| crystal | symmetry | case | lab value | theory | result |
|---|---|---|---|---|---|
| PbLu3S4 | Pm-3m, #221 | - | - | r2SCAN meta-GGA | volume per atom 21 A^3/atom |
| V16Y4B3C | P-6m2, #187 | - | - | DFT (PBE) | volume per atom 15 A^3/atom |
| ordered In0.5Ga0.5Sb | F-43m, #216 | - | - | PET-OMAD-S+D3(BJ) (machine-learned potential) | bulk modulus 50 GPa |
| Ag4NaBr5 | C2/m, #12 | +1.6% biaxial strain in the (001) plane | - | DFT (PBE) | m_e* 0.22 m_0 |
| wurtzite GaAs | - | -0.75% biaxial strain in the (0001) plane | unstrained GaAs (F-43m): volume 22.59 Å³/atom (diffraction) | DFT (PBEsol) | volume per atom 23 A^3/atom |
| WO3 | P4/nmm | - | - | r2SCAN meta-GGA | E − E(P-421m) 5.78 meV atom⁻¹ |
| Al2O3 | C2/m, #12 | on the lattice of Ga2O3 | unstrained Al2O3 (sapphire, R-3c): band gap 8.86 eV (perpendicular orientation) | DFT (PBE) | calculated minimum direct energy gap 3.540 eV |
| YCaPS | P4/mmm, #123 | - | - | DFT (PBEsol) | lowest optical-branch frequency at the BZ center (negative for an imaginary mode) 119.1 cm^-1 |
| AlVO4 | I41/a | - | - | PBE+U | hole conductivity effective mass (directional harmonic mean) 1.454 m_0 |
| BP | P63/mmc, #194 | - | - | rSCAN | electronic density of states near the Fermi level (within about 0.2 eV) 0.245 states/eV per atom; Fermi velocity averaged over the Fermi surface 11.01 10⁵ m/s |
| Al2Ni7Ge2 | P-6m2, #187 | - | - | MACE-MPA-0 (machine-learned potential) | elastic constant C44 46.51 GPa |
| Sn3La5 | P63/mcm, #193 | - | - | DFT (PBE) | electronic density of states near the Fermi level (within about 0.4 eV) 1.098 states/eV per atom |